Calculated properties

SCAN run on bütschliite CaK2C2O6, -1% biaxial strain parallel to (0001) finished: V/N = 13.5 Å3/atom [experimental value: unstrained CaK2C2O6 (R-3m): volume = 13.80 Å³/atom (diffraction)]
PET-OMAD-S (machine-learned potential) run on ilmenite NaSbO3 [R-3, #148], +1.2% biaxial strain parallel to (0001) finished: V/N = 13.5 Å3/atom [experimental value: unstrained NaSbO3 (R-3): volume = 12.92 Å³/atom (diffraction)]
PET-OMat-S (machine-learned potential) run on cubic BeCo2Ti [Fm-3m, #225] finished: V/N = 10.9 Å3/atom
PET-MAD-S 1.6 (machine-learned potential) run on NbPF [Cmmm], -3.6% uniaxial strain along [010] finished: V/N = 16.1 Å3/atom
PBE+D3(BJ) run on monoclinic V4S3Se3Te2 [Pm, #6] finished: V/N = 19.2 Å3/atom
MACE-MPA-0+D3(BJ) (machine-learned potential) run on ilmenite SnCdO3 finished: V/N = 13.2 Å3/atom
rev-vdW-DF2 run on trigonal Ge2In2O5 [P-3m1, #164] finished: V/N = 13.6 Å3/atom
DFT-PBEsol run on tetragonal Sc2InN3 [I4/mmm, #139] finished: V/N = 11.6 Å3/atom
DFT-PBEsol run on D023 Al3Hf, uniaxial [001] strain of -2% finished: V/N = 16.6 Å3/atom
DFT-PBEsol run on Sr2HfPbO6 [I4/m] finished: V/N = 14.0 Å3/atom
PW91 run on vacancy-ordered double perovskite Cs2GeCl6 finished: V/N = 32.6 Å3/atom [experimental value: volume = 29.56 Å³/atom (diffraction)]
DFT-r2SCAN run on trigonal ZnCdSe2 [P3m1, #156], at a pressure of 2 GPa finished: V/N = 24.9 Å3/atom
PET-MAD-S 1.6+D3(BJ) (machine-learned potential) run on Ga2AlSb3 [Cc] finished: V/N = 28.6 Å3/atom
GFN1-xTB (tight binding) run on monoclinic Mo3WS6Se2 [Cm, #8], +1.5% biaxial strain parallel to (100) (remark: doubtful: it relaxed to a cell whose proportions differ from the given one's by over 8%) finished: V/N = 18.5 Å3/atom
vdW-DF-cx run on ZnSO4 [F-43m], at 6 GPa finished: V/N = 18.7 Å3/atom [experimental value: ZnSO4 (Pnma) at ambient pressure: volume = 11.55 Å³/atom (diffraction)]
DFT-PBEsol run on orthorhombic NbKO3 finished: V/N = 12.8 Å3/atom [experimental value: volume = 12.94 Å³/atom (diffraction)]
PET-OMat-S (machine-learned potential) run on RuNiCu2 [Cm], -1% biaxial strain in the (100) plane finished: V/N = 12.0 Å3/atom
PBE+D3(BJ) run on tetragonal SrNa4Te2F2 [P4/mmm, #123] finished: V/N = 29.7 Å3/atom
PET-OMAD-S (machine-learned potential) run on InGaNSb [P3m1] finished: V/N = 21.4 Å3/atom
SevenNet-0 (machine-learned potential) run on trigonal WNb2CN2 [P3m1, #156], uniaxial [0001] strain of +1.6% finished: V/N = 11.2 Å3/atom
DFT (LDA) run on orthorhombic InLiOTe [Pmm2, #25], -1.6% biaxial strain parallel to (001) finished: V/N = 20.1 Å3/atom
DFT-PBEsol run on monoclinic In4N3Cl3 [Cm, #8], +1% biaxial strain parallel to (001) finished: V/N = 20.8 Å3/atom
DFT-PBEsol run on trigonal Ta3Hf3C4 [P-3m1, #164], at a pressure of 5 GPa finished: V/N = 13.5 Å3/atom
rigid-ion Morse (force field) run on NiO [P42/mnm] finished: V/N = 12.4 Å3/atom [experimental value: NiO (Fm-3m): volume = 9.08 Å³/atom (diffraction)]
DFT-PBEsol run on tetragonal SnHfPb2O6 [P4/mmm, #123] finished: V/N = 13.7 Å3/atom
PET-OMat-S (machine-learned potential) run on Hg2SSe [P1] finished: V/N = 28.9 Å3/atom
DFT (LDA) run on cubic CsO4Cl, uniaxial [110] strain of +1% finished: V/N = 18.5 Å3/atom [experimental value: unstrained CsO4Cl (F-43m): volume = 21.01 Å³/atom (diffraction)]
PET-MAD-S 1.6 (machine-learned potential) run on trigonal ZnSiN2 [P3m1, #156], uniaxial [0001] strain of +2% finished: V/N = 10.6 Å3/atom
DFT-PBE run on Zr3HfO8 [P-4m2] finished: V/N = 11.4 Å3/atom
DFT-PBEsol run on 15R-SiC, uniaxial [0001] strain of +0.5% finished: V/N = 10.4 Å3/atom [experimental value: unstrained SiC (P3m1): volume = 10.33 Å³/atom (diffraction)]
PBE+U run on Tl5CrO4 [Pmmn] finished: V/N = 25.9 Å3/atom
DFT-r2SCAN run on orthorhombic SnGeS3Se [Ima2, #46] finished: V/N = 22.6 Å3/atom